DFT results

Task: estimate the SevenNet-l3i5 (machine-learned potential) result for TiZrSrBaO$_6$ [F-43m, no. 216].
Answer: Voigt–Reuss–Hill shear modulus 79.92 GPa, Young's modulus (Voigt–Reuss–Hill average) 205.3 GPa, highest Gamma-point phonon wavenumber of the calculated cell 788.9 cm^-1, ν (Hill average) 0.284, polycrystalline longitudinal elastic wave velocity v$_l$ 6.930 km s⁻¹ and transverse sound velocity v$_t$ of the polycrystalline aggregate 3.805 km s⁻¹

Task: estimate the DFT-PBEsol result for PbSn$_3$Se$_4$ [Pm-3m, no. 221] (remark: doubtful: the result may have an error that comes from the set-up or the analysis).
Answer: Voigt–Reuss–Hill shear modulus 30.69 GPa, Young's modulus (Voigt–Reuss–Hill average) 78.17 GPa, ν (Hill average) 0.273, polycrystalline longitudinal elastic wave velocity v$_l$ 3.796 km s⁻¹, transverse sound velocity v$_t$ of the polycrystalline aggregate 2.120 km s⁻¹ and Debye temperature Θ$_D$ from the average sound velocity 235.0 K

Task: estimate the MACE-MPA-0 (machine-learned potential) result for Tl$_9$ScY$_2$ [P-3m1, no. 164].
Answer: Voigt–Reuss–Hill shear modulus 18.32 GPa, Young's modulus (Voigt–Reuss–Hill average) 48.84 GPa, elastic stiffness c11 77.11 GPa, elastic stiffness c12 35.87 GPa, elastic stiffness c13 32.58 GPa and elastic stiffness c33 81.19 GPa

Task: estimate the MACE-MPA-0 (machine-learned potential) result for TaTi3O8 [Pmmm].
Answer: Voigt–Reuss–Hill shear modulus 89.32 GPa, Young's modulus (Voigt–Reuss–Hill average) 232.2 GPa, highest Gamma-point phonon wavenumber of the calculated cell 669.8 cm^-1, ν (Hill average) 0.300, polycrystalline longitudinal elastic wave velocity v$_l$ 7.442 km s⁻¹ and transverse sound velocity v$_t$ of the polycrystalline aggregate 3.979 km s⁻¹

Q: What does DFT-r2SCAN give for B1 lead sulfide?
A: The Voigt–Reuss–Hill shear modulus is 32.86 GPa, the Young's modulus (Voigt–Reuss–Hill average) is 83.39 GPa, the elastic stiffness c11 is 143.3 GPa, the elastic stiffness c12 is 18.57 GPa, the elastic stiffness c44 is 20.76 GPa and the ν (Hill average) is 0.269.
Experimentally, it has a shear modulus of 32.6 GPa (galena, isotropic mean value for mineral), a Young's modulus of 84 GPa (cubic, polycrystal, 293 K), a C11 of 127 GPa (galena, single crystal, 298 K), a C12 of 29.8 GPa (galena, single crystal, 298 K), a C44 of 24.8 GPa (cubic) and a Poisson's ratio of 0.27 (295 K, Voigt-Reuss-Hill average of measured elastic constants).

Q: What does vdW-DF2 give for Sn3PbSeS3 [P4/mmm]?
A: The Voigt–Reuss–Hill shear modulus is 25.66 GPa, the Young's modulus (Voigt–Reuss–Hill average) is 64.23 GPa, the ν (Hill average) is 0.252, the polycrystalline longitudinal elastic wave velocity v$_l$ is 3.885 km s⁻¹, the transverse sound velocity v$_t$ of the polycrystalline aggregate is 2.238 km s⁻¹ and the Debye temperature Θ$_D$ from the average sound velocity is 238.3 K.

Q: What does GFN1-xTB (tight binding) give for InAl$_5$P$_3$As$_3$ [Cm, no. 8]?
A: The Voigt–Reuss–Hill shear modulus is 28.69 GPa, the Young's modulus (Voigt–Reuss–Hill average) is 75.14 GPa, the highest Gamma-point phonon wavenumber of the calculated cell is 409.9 cm^-1, the enthalpy of mixing ΔH$_{mix}$ from the Cm end members In$_2$PAs and Al$_2$PAs is -118.3 meV per atom, the ν (Hill average) is 0.309 and the empirically predicted hardness H$_V$ is 4.332 GPa.

Task: estimate the PET-OMat-S (machine-learned potential) result for Co$_2$SbAsSe$_2$ [P2$_1$, no. 4].
Answer: Voigt–Reuss–Hill shear modulus 72.79 GPa, Young's modulus (Voigt–Reuss–Hill average) 180.9 GPa, ν (Hill average) 0.243, polycrystalline longitudinal elastic wave velocity v$_l$ 5.306 km s⁻¹, transverse sound velocity v$_t$ of the polycrystalline aggregate 3.092 km s⁻¹ and Debye temperature Θ$_D$ from the average sound velocity 395.8 K

Q: What does DFT (LDA) give for silver indium telluride [I-42d, no. 122]?
A: The Voigt–Reuss–Hill shear modulus is 15.06 GPa, the Young's modulus (Voigt–Reuss–Hill average) is 41.24 GPa, the elastic stiffness c11 is 64.63 GPa, the elastic stiffness c12 is 47.32 GPa, the elastic stiffness c13 is 46.15 GPa and the elastic stiffness c33 is 64.38 GPa.

Task: estimate the PET-MAD-S 1.6 (machine-learned potential) result for SnGeSi$_6$ [Cm, no. 8].
Answer: Voigt–Reuss–Hill shear modulus 46.79 GPa, Young's modulus (Voigt–Reuss–Hill average) 116.9 GPa, enthalpy of mixing ΔH$_{mix}$ from the C2/m end members GeSi$_3$ and SnSi$_3$ 3.667 meV per atom, ν (Hill average) 0.249, empirically predicted hardness H$_V$ 7.066 GPa and polycrystalline longitudinal elastic wave velocity v$_l$ 6.426 km s⁻¹

Task: estimate the PET-MAD-S 1.6 (machine-learned potential) result for ScInN2 [P4/mmm].
Answer: Voigt–Reuss–Hill shear modulus 125.4 GPa, Young's modulus (Voigt–Reuss–Hill average) 310.0 GPa, elastic stiffness c11 391.4 GPa, elastic stiffness c12 76.34 GPa, elastic stiffness c13 125.5 GPa and elastic stiffness c33 324.8 GPa

Task: estimate the DFT-PBE result for Al$_2$Ga$_2$AsP$_3$ [Fmm2, no. 42].
Answer: Voigt–Reuss–Hill shear modulus 46.62 GPa, Young's modulus (Voigt–Reuss–Hill average) 116.0 GPa, enthalpy of mixing ΔH$_{mix}$ from the P-4m2 end members GaAlAs$_2$ and GaAlP$_2$ 4.280 meV per atom, ν (Hill average) 0.244, empirically predicted hardness H$_V$ 7.040 GPa and polycrystalline longitudinal elastic wave velocity v$_l$ 6.289 km s⁻¹

Q: What does PET-OMAD-S (machine-learned potential) give for In$_3$P$_2$As [I-4m2, no. 119]?
A: The Voigt–Reuss–Hill shear modulus is 29.10 GPa, the Young's modulus (Voigt–Reuss–Hill average) is 75.41 GPa, the elastic stiffness c11 is 107.6 GPa, the elastic stiffness c12 is 28.36 GPa, the elastic stiffness c13 is 48.96 GPa and the elastic stiffness c33 is 85.55 GPa.

Q: What does MACE-MPA-0 (machine-learned potential) give for Ag$_3$CuNi$_2$ [Amm2, no. 38]?
A: The Voigt–Reuss–Hill shear modulus is 39.89 GPa, the Young's modulus (Voigt–Reuss–Hill average) is 106.5 GPa, the highest Gamma-point phonon wavenumber of the calculated cell is 196.4 cm^-1, the enthalpy of mixing ΔH$_{mix}$ from the I4/mmm end members NiCu$_2$ and NiAg$_2$ is 40.23 meV per atom, the ν (Hill average) is 0.335 and the polycrystalline longitudinal elastic wave velocity v$_l$ is 4.112 km s⁻¹.

Task: estimate the GFN1-xTB (tight binding) result for Ti$_2$CN [P4/mmm, no. 123].
Answer: Voigt–Reuss–Hill shear modulus 129.1 GPa, Young's modulus (Voigt–Reuss–Hill average) 331.8 GPa, enthalpy of mixing ΔH$_{mix}$ from the Fm-3m end members TiN and TiC -56.90 meV per atom, ν (Hill average) 0.285, polycrystalline longitudinal elastic wave velocity v$_l$ 8.990 km s⁻¹ and transverse sound velocity v$_t$ of the polycrystalline aggregate 4.930 km s⁻¹
When Ti2CN (alloy, Fm-3m) is measured, the Young's modulus is 430 GPa (sound velocity) and the Poisson's ratio is 0.17 (sound velocity).

Q: What does MACE-MPA-0 (machine-learned potential) give for AuCu2Al [Pmmm]?
A: The Voigt–Reuss–Hill shear modulus is 33.02 GPa, the Young's modulus (Voigt–Reuss–Hill average) is 90.96 GPa, the ν (Hill average) is 0.378, the polycrystalline longitudinal elastic wave velocity v$_l$ is 4.029 km s⁻¹, the transverse sound velocity v$_t$ of the polycrystalline aggregate is 1.787 km s⁻¹ and the Debye temperature Θ$_D$ from the average sound velocity is 248.6 K.

Task: estimate the PET-OMat-S (machine-learned potential) result for Pt$_5$Pd$_3$Se$_8$ [P1, no. 1].
Answer: Voigt–Reuss–Hill shear modulus 29.39 GPa, Young's modulus (Voigt–Reuss–Hill average) 80.67 GPa, highest Gamma-point phonon wavenumber of the calculated cell 247.1 cm^-1 and enthalpy of mixing ΔH$_{mix}$ from the P42/m end members PdSe and PtSe -6.428 meV per atom

Q: What does SevenNet-l3i5 (machine-learned potential) give for Hf2Ti6C5 [R-3m]?
A: The Voigt–Reuss–Hill shear modulus is 83.09 GPa, the Young's modulus (Voigt–Reuss–Hill average) is 213.1 GPa, the elastic stiffness c11 is 287.9 GPa, the elastic stiffness c12 is 106.2 GPa, the elastic stiffness c13 is 101.2 GPa and the elastic stiffness c33 is 275.3 GPa.

Task: estimate the DFT-PBEsol result for AlB$_3$P$_4$ [P-43m, no. 215].
Answer: Voigt–Reuss–Hill shear modulus 101.8 GPa, Young's modulus (Voigt–Reuss–Hill average) 244.5 GPa, elastic stiffness c11 244.8 GPa, elastic stiffness c12 81.87 GPa and elastic stiffness c44 118.2 GPa

Q: What does DFT-PBEsol give for Na$_2$Sb$_2$TeSe$_3$ [Pm, no. 6]?
A: The Voigt–Reuss–Hill shear modulus is 21.26 GPa, the Young's modulus (Voigt–Reuss–Hill average) is 53.48 GPa, the highest Gamma-point phonon wavenumber of the calculated cell is 187.1 cm^-1, the enthalpy of mixing ΔH$_{mix}$ from the R-3m end members NaSbTe$_2$ and NaSbSe$_2$ is 9.448 meV per atom, the ν (Hill average) is 0.258 and the polycrystalline longitudinal elastic wave velocity v$_l$ is 3.579 km s⁻¹.

Task: estimate the SevenNet-l3i5 (machine-learned potential) result for Ga$_3$AlSc$_4$O$_{12}$ [R3, no. 146].
Answer: Voigt–Reuss–Hill shear modulus 79.64 GPa, Young's modulus (Voigt–Reuss–Hill average) 208.9 GPa and highest Gamma-point phonon wavenumber of the calculated cell 677.2 cm^-1

Q: What does PET-OMAD-S (machine-learned potential) give for HfGeSiN$_4$ [Cc, no. 9]?
A: The Voigt–Reuss–Hill shear modulus is 77.85 GPa, the Young's modulus (Voigt–Reuss–Hill average) is 203.8 GPa, the highest Gamma-point phonon wavenumber of the calculated cell is 882.4 cm^-1, the ν (Hill average) is 0.309, the polycrystalline longitudinal elastic wave velocity v$_l$ is 6.355 km s⁻¹ and the transverse sound velocity v$_t$ of the polycrystalline aggregate is 3.340 km s⁻¹.

Task: estimate the DFT-PBEsol result for Hg2SSe [P3m1].
Answer: Voigt–Reuss–Hill shear modulus 14.42 GPa, Young's modulus (Voigt–Reuss–Hill average) 39.83 GPa, elastic stiffness c11 75.96 GPa, elastic stiffness c12 48.72 GPa, elastic stiffness c13 40.63 GPa and elastic stiffness c33 88.74 GPa

Task: estimate the PET-OMAD-S+D3(BJ) (machine-learned potential) result for ZnCd$_2$MgS$_4$ [Cm, no. 8].
Answer: Voigt–Reuss–Hill shear modulus 18.63 GPa and Young's modulus (Voigt–Reuss–Hill average) 51.09 GPa

Q: What does SevenNet-l3i5 (machine-learned potential) give for ScLaBe$_2$O$_5$ [Cc, no. 9]?
A: The Voigt–Reuss–Hill shear modulus is 52.14 GPa, the Young's modulus (Voigt–Reuss–Hill average) is 131.9 GPa, the highest Gamma-point phonon wavenumber of the calculated cell is 861.8 cm^-1, the ν (Hill average) is 0.265, the polycrystalline longitudinal elastic wave velocity v$_l$ is 5.980 km s⁻¹ and the transverse sound velocity v$_t$ of the polycrystalline aggregate is 3.383 km s⁻¹.

Q: What does rev-vdW-DF2 give for Al$_5$BN$_6$ [P-62m, no. 189]?
A: The Voigt–Reuss–Hill shear modulus is 46.74 GPa, the Young's modulus (Voigt–Reuss–Hill average) is 121.9 GPa and the ν (Hill average) is 0.304.

Q: What does MACE-MPA-0 (machine-learned potential) give for AlInGa2Cu2O8 [Pm]?
A: The Voigt–Reuss–Hill shear modulus is 41.21 GPa, the Young's modulus (Voigt–Reuss–Hill average) is 113.9 GPa, the highest Gamma-point phonon wavenumber of the calculated cell is 651.6 cm^-1, the enthalpy of mixing ΔH$_{mix}$ from the R3m end members InGaCuO$_4$ and AlGaCuO$_4$ is -2.695 meV per atom, the ν (Hill average) is 0.382 and the polycrystalline longitudinal elastic wave velocity v$_l$ is 6.167 km s⁻¹.

Q: What does MACE-MPA-0 (machine-learned potential) give for Mg2Cd3ZnO6 [C2/m]?
A: The Voigt–Reuss–Hill shear modulus is 57.40 GPa, the Young's modulus (Voigt–Reuss–Hill average) is 151.1 GPa, the highest Gamma-point phonon wavenumber of the calculated cell is 472.1 cm^-1 and the enthalpy of mixing ΔH$_{mix}$ from the C2/m end members Mg$_5$ZnO$_6$ and Cd$_5$ZnO$_6$ is 29.34 meV per atom.

Q: What does SevenNet-l3i5 (machine-learned potential) give for Ni$_3$FeB$_4$ [Amm2, no. 38] (remark: doubtful: it relaxed to a cell whose proportions differ from the given one's by over 8%)?
A: The Voigt–Reuss–Hill shear modulus is 76.44 GPa and the Young's modulus (Voigt–Reuss–Hill average) is 208.7 GPa.

Q: What does SevenNet-0+D3(BJ) (machine-learned potential) give for Sn3S2Se4 [C2/m]?
A: The Voigt–Reuss–Hill shear modulus is 14.33 GPa, the Young's modulus (Voigt–Reuss–Hill average) is 37.38 GPa and the ν (Hill average) is 0.304.

Q: What does MACE-MPA-0+D3(BJ) (machine-learned potential) give for In3NPAs [Cm]?
A: The Voigt–Reuss–Hill shear modulus is 26.30 GPa, the Young's modulus (Voigt–Reuss–Hill average) is 70.74 GPa, the ν (Hill average) is 0.345, the empirically predicted hardness H$_V$ is 3.971 GPa, the polycrystalline longitudinal elastic wave velocity v$_l$ is 4.407 km s⁻¹ and the transverse sound velocity v$_t$ of the polycrystalline aggregate is 2.143 km s⁻¹.

Task: estimate the PET-OMat-S (machine-learned potential) result for Ni8Al4BiSb3 [Cm, monoclinic].
Answer: Voigt–Reuss–Hill shear modulus 40.57 GPa, Young's modulus (Voigt–Reuss–Hill average) 109.0 GPa, highest Gamma-point phonon wavenumber of the calculated cell 317.9 cm^-1 and enthalpy of mixing ΔH$_{mix}$ from the Pmn21 end members Ni$_2$AlBi and Ni$_2$AlSb 10.09 meV per atom